Calculated properties

With PET-MAD-S 1.6+D3(BJ) (machine-learned potential), we obtain for Na2PdC2 (space group P-3m1) a volume of 17 Å3/atom.
Calculations on InGa5AlP7 (space group R3m) with GGA-PBEsol yield a volume of 21 Å3/atom.
With HSE, we obtain for Pt2Ni2CuRu3 (space group Fmmm) (+1% (001) biaxial strain) a volume of 13 Å3/atom.
With r²SCAN, we obtain for fluorite-type strontium dichloride a volume of 29 Å3/atom. As measured, it has a volume of 28.23 Å³/atom (diffraction).